Computed values

Formula, Space group, Theory, Cell volume per atom [A^3/atom], lab value
CsKBi2O6, Fm-3m, DFT-PBEsol, 16, -
epsilon-Cu3Sn, Pmmn, WC, 14, volume 14.05 Å³/atom (diffraction)
BeTe, F-43m, PET-MAD-S 1.6 (machine-learned potential), 23, -
Sc6InGa2N9, P-31m, PET-OMat-S+D3(BJ) (machine-learned potential), 11, -
ThSc, P4/mmm, r2SCAN+rVV10, 28, -
MoO3, P4/nmm, PBEsol+U, 14, MoO3 (Pnma): volume 12.68 Å³/atom (diffraction)
CsCl-type LiF, -, SevenNet-0 (machine-learned potential), 8, LiF (Fm-3m): volume 8.17 Å³/atom (diffraction)
r-BN, -, DFT (LDA), 9, BN (F-43m): volume 5.91 Å³/atom (diffraction)
Sb2SeTe2, Pm, DFT-PBE, 33, "Sb2SeTe2 (R-3m): volume 30.32 Å³/atom (302 K, diffraction)"
B2 TaMo, -, optB86b-vdW, 17, -
InSb, -, revPBE+D3(BJ), 35, volume 34.12 Å³/atom (diffraction)
Co3NiGe2, Pm, MACE-MPA-0 (machine-learned potential), 12, -
IrPtSi2, P21/m, DFT-PBEsol, 15, -
ordered Ta0.25Nb0.75C, Pm-3m, DFT (LDA), 11, -
Al3P2Sb, I-4m2, PET-OMat-S (machine-learned potential), 24, -
GeSiN2O, Cm, DFT-PBE, 13, -
Zn4TeSe2S, P-42m, Stillinger-Weber (force field), 24, -
InAlAsBi, Cm, PET-OMat-S+D3(BJ) (machine-learned potential), 30, -
ZnWO4, P2/c, DFT-PBE, 11, "volume 11.07 Å³/atom (293 K, diffraction)"
AgF, I4/mmm, DFT-PBE, 16, AgF (Fm-3m): volume 14.89 Å³/atom (diffraction)
Zr3V, Fm-3m, MACE-MPA-0 (machine-learned potential), 21, -
IrRhAl2, P4/mmm, DFT-PBEsol, 13, -
cubic ScN, -, DFT-r2SCAN, 11, volume 10.94 Å³/atom (diffraction)
VCo2Sn, Fm-3m, PW91, 14, volume 13.37 Å³/atom (diffraction)